First-principles data

| compound | space group | method | c33 [GPa] | c44 [GPa] | c66 [GPa] | lab value |
|---|---|---|---|---|---|---|
| rhombohedral Bi2Te3 | R-3m, rhombohedral | DFT-r2SCAN | 17.5 | 9.7 | 22.8 | C33 = 47.68 GPa (single crystal, 300 K, sound velocity), C44 = 25 GPa (Brillouin scattering near the c axis), C66 = 23.35 GPa (single crystal, 300 K, sound velocity) |
| intermetallic CoPt3 | Pm-3m, cubic | vdW-DF-cx | 337 | 130 | 130 | C44 = 102 GPa (L12 ordered (Cu3Au type), single crystal, 300 K, inelastic neutron scattering) |
| bismuth manganese telluride Bi2MnTe4 | R-3m, rhombohedral | optB86b-vdW | 40.3 | 23.5 | 22.2 | - |
| barium manganese phosphide BaMn2P2 | I4/mmm, tetragonal | revPBE+D3 | 127 | 61.4 | 92.7 | - |
| tetragonal WBaO4 | - | BLYP | 73.1 | 24.0 | 26.9 | - |
| AlTa4C3 MAX phase | - | r²SCAN+D3 | 403 | 191 | 154 | - |
| rocksalt NaF | Fm-3m, cubic | BEEF-vdW | 89.9 | 30.0 | 30.0 | C44 = 28.22 GPa |
| CsCl-type CdTm | - | HSE06+D3 | 95.5 | 62.9 | 62.9 | - |